DFT results

1. Zr₄Be₂Al₂C₇ [P-3m1]: r2SCAN meta-GGA shear modulus 113 GPa, Young's modulus 284 GPa
2. InSiS₃ [R-3]: HSE06 hybrid DFT theoretical least direct gap 2.87 eV
3. La₄Zn₃O₉ [Pnma]: r2SCAN meta-GGA shear modulus 50 GPa, Young's modulus 130 GPa
4. Ag₃Br₄ [R-3m]: r²SCAN+rVV10 (remark: the magnetic order is undecided) magnetic moment 0.1 μB per atom
5. Pd₃Cu₂Au₄Sn(10-11) [R-3m]: r²SCAN+rVV10 surface energy 1.6 J/m²
6. BiAlWO6 [P3]: r2SCAN meta-GGA shear modulus 59 GPa, Young's modulus 145 GPa
7. La₅YSc₄Al₅SiO₂₃N [C2], site: La1: PBEsol ΔSCF, scaled to measurement estimated energy of Ce³⁺'s lowest 4f-5d absorption 2.03 eV
8. Nd₄Si₂O₇Te₂Se(101) [I4₁/amd]: r2SCAN meta-GGA surface energy 0.6 J/m²
9. Rb3TaO4 [Pnma]: r2SCAN meta-GGA hole self-trapping energy 0.62 eV, depth of the self-trapped hole's level 1.47 eV
10. Ba₈Bi₃AsSe₂ [C2]: HSEsol theoretical least direct gap 1.32 eV, density 6.10 g/cm³, energy above competing phases 5 meV/atom
11. Cs₂CuVTe₄ [Fddd]: r²SCAN+rVV10 density 4.96 g/cm³, energy above competing phases 9 meV/atom, cohesive energy 3.34 eV/atom
12. 1T-palladium ditelluride: r2SCAN meta-GGA magnetic moment 0.0 μB per atom